{"compound": "rock-salt ZrC", "space_group": "Fm-3m", "method": "GGA-PBEsol", "elastic constant C44 [GPa]": 155.6, "lab value": "C44 159.3 GPa (rock salt, single crystal)"}
{"compound": "ordered Hf0.5Ti0.5S2", "space_group": "P-3m1", "system": "-1% equibiaxial strain in (0001)", "method": "rSCAN", "theoretical band gap [eV]": 0.52}
{"compound": "scandium aluminate", "space_group": "P3m1", "system": "at p = 10 GPa", "method": "GGA-PBE", "volume [Å³ per atom]": 10.4, "lab value": "ScAlO3 (Pnma) at ambient pressure: volume 9.30 Å³/atom (283 K, diffraction)"}
{"compound": "cobalt(II) oxide", "space_group": "P42/mmc", "method": "GGA-PBEsol", "remark": "without LO-TO splitting", "top optical phonon [cm⁻¹]": 621, "lab value": "CoO (Fm-3m): highest zone-centre phonon 335.2 cm⁻¹ (295 K, infrared reflectivity)"}
{"compound": "Sc5GaN6", "space_group": "P4/mmm", "method": "PET-OMat-S+D3(BJ) (machine-learned potential)", "remark": "without LO-TO splitting", "top optical phonon [cm⁻¹]": 698}
{"compound": "TiPt3Si4", "space_group": "Pm", "system": "-1.5% equibiaxial strain in (001)", "method": "GGA-PBE", "remark": "doubtful: the average over energy may be far from the value at the Fermi level itself, and can even change the other way", "density of states within about 0.2 eV of the Fermi level [states/eV per atom]": 0.569}
{"compound": "CsRbPtCl6", "space_group": "F-43m", "system": "at 4.5 GPa", "method": "HSE06@PBE", "theoretical band gap [eV]": 2.93}
{"compound": "Ba3RhFeO6", "space_group": "R-3c", "method": "PBE+U", "net moment [μB per atom]": 0.46}